[DFT (PBEsol)] CaCdGeP₂ in P6₃mc, under uniaxial strain of +2% in the [11-20] direction: energy relative to the unstrained cell = 1.209 meV/atom, uniaxial stress, positive in tension = 1.026 GPa
[PET-MAD-S 1.6 (machine-learned potential)] ordered Zn₃As₁.₅P₀.₅ in R-3m (remark: without LO-TO splitting): highest zone-center phonon frequency = 278 cm-1
[DFT (LDA)] hexagonal FeTe, under uniaxial strain of +1% in the [0001] direction (remark: doubtful): volume = 17.8 Å³/atom; vs measured: unstrained FeTe (P63/mmc): volume 17.67 Å³/atom (diffraction)
[DFT (PBE)] Mg₂HgZnO₄ in P4mm, [110], [001] shear strain component = +3.6%: energy relative to the unstrained cell = 1.841 meV/atom, shear stress = 1.398 GPa
[PBE+D3(BJ)] NbSe2Br2 in C2/m, +3.6% biaxial strain in the (001) plane, other dimensions held: energy relative to the unstrained cell = 20.58 meV/atom, mean in-plane stress, positive in tension = 3.348 GPa
[PET-OMat-S (machine-learned potential)] NbTiGe₂ in Pmmm: shear modulus (Hill average) = 49.59 GPa, Young's modulus (Hill average) = 132.3 GPa, highest zone-centre vibration of the computed cell = 298.2 cm⁻¹, Poisson's ratio (Hill average) = 0.335, longitudinal speed of sound in a polycrystal = 5.294 km/s, transverse speed of sound in a polycrystal = 2.640 km/s
[DFT (r2SCAN)] Bi₂RuFeO₆ in R3, +3% (0001) biaxial strain: density of states within about 0.2 eV of the Fermi level = 0.589 states/eV per atom, spin polarisation near the Fermi level = 1.30 %, largest spin moment on one atom = 3.927 μB
[DFT (PBE)] MgZnSe2 in P3m1: volume = 25.3 Å³/atom